Computed values

PdPt3Ge2Si2 (space group Pm), biaxially strained by +2.4% in the (001) plane by revPBE → DOS near E_F (about ±0.2 eV) 0.257 states/eV per atom
BaSc2ZrO6 (space group R32) by PBEsol → a-axis lattice constant 5.683 Å, c 14.03 Å, ρ_calc 5.261 g/cm^3, average distance from each atom to its closest neighbor 2.061 Å
SnSSe (space group Cm), biaxially strained by +1% in the (001) plane by r2SCAN+D3(BJ) → longest S bond length in the first coordination shell 2.616 Å, (001) out-of-plane strain -0.725 %
AgCu4As3S4 (space group Pm) by PBEsol → DOS near E_F (about ±0.4 eV) 0.327 states/eV per atom
Ga2NI (space group P3m1) by rev-vdW-DF2 → calculated bandgap 0.00 eV
ordered Zr0.5Hf0.5O2 (space group Cmmm) by PBEsol → calculated lowest direct band-gap energy E_dir 3.614 eV
Y2PbZrO6 (space group R32) by PBE (remark: doubtful: it includes the strain energy of another functional's geometry) → formation energy from the elements -2.91 eV atom⁻¹
MgZnZr2O6 (space group Cm) by HSE06@PBE → calculated lowest direct band-gap energy E_dir 4.837 eV
Pb2ZrTiO6 (space group P4/mmm), at 7.5 GPa by PBEsol (remark: doubtful) → m_e* 0.26 m_e
AlWCO (space group P3m1) by PBEsol → calculated bandgap 0.00 eV
SiO2 (space group Pna21) by HSE06@PBE → calculated lowest direct band-gap energy E_dir 7.444 eV [experiment: SiO2 (P42/mnm): optical gap 8.75 eV (single crystal, 290 K, optical absorption threshold)]
LaMnSi (space group P4/nmm), ↑↓↑↓ spin stacking of (110) planes by PBEsol → DOS near E_F (about ±0.4 eV) 1.015 states/eV per atom, largest single-site spin moment (m_max) 1.698 Bohr magnetons, energy relative to the FM-initialized state 39.75 meV per Mn atom [experiment: LaMnSi (P4/nmm): ordered moment 3.27 μB (powder, for Mn, 1.4 K, neutron diffraction)]